Calculated properties

| crystal | symmetry | system | method | remark | result | experiment |
|---|---|---|---|---|---|---|
| CdTe | P3m1 | neutral Cd vacancy, 36-atom cell, Cd-rich | GGA-PBEsol | - | formation energy 2.45 eV | - |
| SnCdTe2 | R-3m | (11-20) surface, 6.5 Å film | GGA-PBEsol | - | work function 4.59 eV | - |
| Pt2Mo-type Ni2V | Immm, #71 | (001) slab, 7.5 Å film | LDA | - | density of states within about 0.2 eV of the Fermi level 1.418 states/eV per atom | - |
| cubic ZrN | - | (110) slab, 16.3 Å film | GGA-PBEsol | - | density of states within about 0.2 eV of the Fermi level 0.400 states/eV per atom | - |
| Zn2MgO3 | P3m1, #156 | (11-20) slab, 8.1 Å film | GGA-PBEsol | - | surface energy 1.16 J/m2 | - |
| rhombohedral MoS2 | - | - | PBE+D3(BJ) | - | electron effective mass 0.61 m_e | MoS2 (P63/mmc): electron mass 0.85 m_e (approximate, electron-doped surface layer, density of order 1e13 cm-2, ARPES) |
| Nb2YLaO8 | P2, #3 | - | MACE-MPA-0 (machine-learned potential) | - | volume 13.4 Å³/atom | - |
| TlCu2Te2 | I4/mmm, #139 | - | GGA-PBE | - | volume 25.4 Å³/atom | - |
| WS2 | P63/mmc | - | PET-OMAD-S+D3(BJ) (machine-learned potential) | - | volume 16.5 Å³/atom | volume 17.68 Å³/atom (diffraction) |
| WMo | Cmmm | Nb substituting for Mo, 12.5% Nb | vdW-DF-C09 | - | density of states within about 0.4 eV of the Fermi level 0.510 states/eV per atom | - |
| HfTaCrN3 | Imm2 | - | PET-OMat-S (machine-learned potential) | doubtful: it relaxed to a cell whose proportions differ from the given one's by over 8% | volume 10.9 Å³/atom | - |
| ZrTiO4 | I-4m2 | neutral Ti-on-Zr antisite, 30-atom cell, from the pure elements | LAK | doubtful: it includes the strain energy of another functional's geometry | formation energy 1.12 eV | - |